Simulation summary

## hafnium niobium phosphide (HfNbP2) (No. 164), ordering with P-3m1 symmetry, 10% of pairs unlike
DFT-PBEsol results
mean density of states in a window of roughly ±0.4 eV centred on EF: 0.482 states/eV per atom
E − E(P-6m2 ordering): 15.11 meV per atom

## ordered Ba0.25Sr0.75F2 (No. 221)
DFT-PBE results
static k value: 8

## MgSiNSb (No. 156), +1% uniaxial deformation along [0001]
DFT-PBEsol results
E_strain: 0.626 meV per atom
uniaxial stress (+ tensile, − compressive): 0.997 GPa

## yttrium scandium aluminum nitride (YSc2Al2N5) (No. 160)
PET-MAD-S 1.6+D3(BJ) (machine-learned potential) results
bulk modulus K: 208 GPa

## strontium lead titanium oxide (SrPbTi2O6) (No. 25)
PBE0 results
theoretical direct band gap: 5.001 eV

## Hf2Au (I4/mmm), +4.5% biaxial strain in the (001) plane
revPBE results
mean density of states in a window of roughly ±0.2 eV centred on EF: 0.607 states/eV per atom
average vF: 3.507 10⁵ m/s
E_strain: 37.90 meV per atom
avg. in-plane stress (+ = tension): 6.015 GPa

## Cd2AsI (No. 166)
rev-vdW-DF2 results
mean density of states in a window of roughly ±0.2 eV centred on EF: 0.244 states/eV per atom
average vF: 5.797 10⁵ m/s

## zinc-blende cadmium(II) telluride (No. 216)
SevenNet-0 (machine-learned potential) results
remark: without LO-TO splitting
highest phonon wavenumber at q = 0 (without LO–TO splitting): 127 cm⁻¹
observed: highest zone-centre phonon = 141 cm⁻¹ (Raman scattering)

## tantalum niobium sulfide (TaNbS5) (No. 25)
DFT-PBE results
E_f: -0.6 eV per atom

## Ti7TaSiC3 (No. 8), +4.5% shear deformation between [001] and [010]
DFT-PBEsol results
theoretical Eg: 0.0 eV

## Mn2Co3Ni3 intermetallic (No. 115), +1% uniaxial deformation along [001]
DFT-PBE results
unit cell dimension a: 3.552 Å
cell parameter along the c axis: 7.054 Å
ρ: 8.635 g/cc
average nearest-neighbor distance ⟨dNN⟩: 2.492 Å
shortest Ni–X distance (X in the first shell): 2.500 Å
maximum first-shell bond length around nickel: 2.525 Å

## cubic tripotassium bismuthide
DFT-r2SCAN results
Voigt–Reuss–Hill shear modulus: 7.90 GPa
Hill Young's modulus EH: 19.94 GPa
single-crystal elastic constant C11: 17.72 GPa
single-crystal elastic constant C12: 12.15 GPa
single-crystal elastic constant C44: 15.36 GPa

## Mn2Fe2PtNi5 intermetallic (No. 99), +1% uniaxial deformation along [001]
DFT-PBEsol results
mean density of states in a window of roughly ±0.2 eV centred on EF: 1.006 states/eV per atom
spin polarization ratio near the Fermi energy: -43.06 %
highest spin moment of any atom: 3.357 μB

## Pb2TiSnO6 (I4/m)
DFT-PBEsol results
remark: without LO-TO splitting
highest phonon wavenumber at q = 0 (without LO–TO splitting): 763 cm⁻¹

## indium copper oxide (InCu7O4) (No. 12), biaxial ε∥ = -3%, (001) plane
MACE-MPA-0 (machine-learned potential) results
lowest q = 0 optical phonon frequency ν_opt (minus sign if imaginary): 33.75 cm⁻¹

## ordered Sn0.5Ge0.5O2 (No. 109), biaxial ε∥ = +3%, (001) plane
DFT-r2SCAN results
directional harmonic mean hole mass ⟨1/mh*⟩⁻¹: 1.503 m0

## TlGaSSe (No. 156)
PET-OMAD-S+D3(BJ) (machine-learned potential) results
atomic volume: 24 Å³ per atom

## hafnium aluminum nitride (Hf4AlN3) (No. 194), biaxial ε∥ = +1.5%, (0001) plane
revPBE results
mean density of states in a window of roughly ±0.4 eV centred on EF: 0.249 states/eV per atom

## Mn3NiAs (P4/mmm)
PET-OMat-S (machine-learned potential) results
remark: not the ground state
atomic volume: 18 Å³ per atom

## strontium zirconium titanium oxide (Sr2ZrTiO6) (No. 123)
MACE-MPA-0 (machine-learned potential) results
single-crystal elastic constant C44: 82.96 GPa

## potassium strontium bromide (KSrBr3) (No. 127), at the lattice parameters of KSrCl3
PBE+D3+SOC results
theoretical Eg: 4.1 eV

## ordered Ga2Se0.5Te2.5 (No. 166)
rev-vdW-DF2 results
mean density of states in a window of roughly ±0.2 eV centred on EF: 0.411 states/eV per atom

## In6P2As3Sb (No. 8)
DFT-PBEsol results
ρ: 5.391 g/cc
average nearest-neighbor distance ⟨dNN⟩: 2.597 Å
unit cell dimension a: 18.70 Å
b: 4.305 Å
cell parameter along the c axis: 8.629 Å
conventional unit cell angle β: 103.3 °

## cesium indium chloride (CsInCl4) (No. 137), at 8 GPa
DFT-PBEsol results
unit cell dimension a: 6.523 Å
cell parameter along the c axis: 7.601 Å
ρ: 3.999 g/cc
average nearest-neighbor distance ⟨dNN⟩: 2.444 Å
shortest In–X distance (X in the first shell): 2.308 Å
maximum first-shell bond length around indium: 2.308 Å